With optB88-vdW, we obtain for L12 AlNi3 a DOS near EF (about ±0.2 eV) of 0.888 states/eV per atom, a Fermi velocity averaged over the Fermi surface of 2.418 10⁵ m/s, an electron spin polarization in an energy window around EF of -39.40 % and a maximum spin magnetic moment on a single atom of 0.237 Bohr magnetons. Experimentally, it has an ordered moment of 0.075 μB (cubic Cu3Au type (L1_2), for Ni, magnetisation). Calculations on L12 Pt3Fe [Pm-3m] with LDA (remark: not the ground state) yield a DOS near EF (about ±0.2 eV) of 1.250 states/eV per atom, a Fermi velocity averaged over the Fermi surface of 2.850 10⁵ m/s, an electron spin polarization in an energy window around EF of -45.16 % and a maximum spin magnetic moment on a single atom of 3.034 Bohr magnetons. Experiment gives Pt3Fe (Pm-3m) an ordered moment of 3.3 μB (Cu3Au type, for Fe, atomically ordered, neutron diffraction). Calculations on SnC [P3m1] with PBEsol yield a DOS near EF (about ±0.2 eV) of 0.112 states/eV per atom. With PBE, we obtain for VPtNi [Pmmm] (-3% biaxial strain in the (001) plane) a DOS near EF (about ±0.2 eV) of 0.734 states/eV per atom. Calculations on SnCu2Ag [Pmm2] with LAK (remark: doubtful) yield a DOS near EF (about ±0.2 eV) of 0.262 states/eV per atom. Calculations on TiHfSi2 [P2_1/m] (+2.4% (001) biaxial strain) with r2SCAN yield a DOS near EF (about ±0.2 eV) of 0.264 states/eV per atom and a mean in-plane stress (negative in compression) of 6.618 GPa. With LDA, we obtain for CdSnSeTe [Pmm2] a DOS near EF (about ±0.2 eV) of 0.149 states/eV per atom. With RPBE, we obtain for NiCo4Fe5 [Cmmm] ((001)-plane biaxial strain: +2.4%, cell clamped out of plane) a DOS near EF (about ±0.2 eV) of 0.894 states/eV per atom, an electron spin polarization in an energy window around EF of -67.69 % and a maximum spin magnetic moment on a single atom of 2.836 Bohr magnetons. With LDA, we obtain for Ni6Si2Ge [P-6] (under 20 GPa pressure) a DOS near EF (about ±0.2 eV) of 0.382 states/eV per atom. Calculations on VInP2I2 [P-6m2] (-0.5% (0001) biaxial strain) with MS2 yield a DOS near EF (about ±0.2 eV) of 0.389 states/eV per atom. With WC, we obtain for PbBi3 [Cm] a DOS near EF (about ±0.2 eV) of 0.659 states/eV per atom. Calculations on Nb4WC5 [R-3m] with PW91 yield a DOS near EF (about ±0.2 eV) of 0.408 states/eV per atom. With PW91, we obtain for Al4CuPt [P4/mmm] (under 2.5 GPa pressure) a DOS near EF (about ±0.2 eV) of 0.360 states/eV per atom. With LDA, we obtain for PdBa2O3 [Immm] (remark: doubtful) a DOS near EF (about ±0.2 eV) of 0.153 states/eV per atom. Calculations on SrN2 [I4/mmm] with r2SCAN yield a DOS near EF (about ±0.2 eV) of 0.513 states/eV per atom and a Fermi velocity averaged over the Fermi surface of 5.105 10⁵ m/s. Calculations on Fe [Fm-3m] with LDA yield a DOS near EF (about ±0.2 eV) of 1.569 states/eV per atom, a Fermi velocity averaged over the Fermi surface of 3.890 10⁵ m/s, a GH of 200.6 GPa and an aggregate Young's modulus Y (VRH) of 504.0 GPa. In the lab, Fe (Im-3m) shows a shear modulus of 81.6 GPa (293 K, soft) and a Young's modulus of 206 GPa (293 K).